DFT results

Within r2SCAN meta-GGA, W2VB2 (P4/mbm) is found to have a V/N of 10.8 Å^3/atom.

Within MACE-MPA-0+D3(BJ) (machine-learned potential), Ba2AsPS6 (R3) (remark: doubtful) is found to have a V/N of 26.5 Å^3/atom.

ordered Ga0.5Al0.5As0.25Sb0.75 (R3m) was studied in r2SCAN meta-GGA, where its V/N equals 27.6 Å^3/atom.

Within r2SCAN meta-GGA, ZnHg2Se3 (P3m1) (under 2 GPa pressure) is found to have a V/N of 26.2 Å^3/atom.

ordered Ga0.75Al0.25P0.5As0.5 (Pmm2) was studied in PET-OMAD-S (machine-learned potential), where its V/N equals 21.4 Å^3/atom.

PbSrTl2Br6 (R3) was studied in SevenNet-l3i5 (machine-learned potential), where its V/N equals 40.6 Å^3/atom.

Within GFN1-xTB (tight binding), omega-phase Ti (uniaxial strain ε = -0.75% along [0001]) is found to have a V/N of 18.2 Å^3/atom. As measured, unstrained Ti (P63/mmc) has a volume of 17.64 Å³/atom (diffraction).

A15 IrTi3 was studied in r2SCAN meta-GGA, where its V/N equals 15.6 Å^3/atom. When it is measured, the volume is 15.71 Å³/atom (diffraction).

Within DFT (PBEsol), Pd8V3Nb (C2/m) is found to have a V/N of 14.2 Å^3/atom.

Within DFT (PBEsol), V2Ca2O7 (P-1) ((001) plane strained biaxially by +1%) is found to have a V/N of 13.2 Å^3/atom.

LaY3 (P-6m2) was studied in HSEsol, where its V/N equals 33.8 Å^3/atom.

Within DFT (PBEsol), zinc-blende BN (uniaxial strain ε = +2.4% along [001]) is found to have a V/N of 5.9 Å^3/atom. In experiments on unstrained BN (F-43m), the volume is 5.91 Å³/atom (diffraction).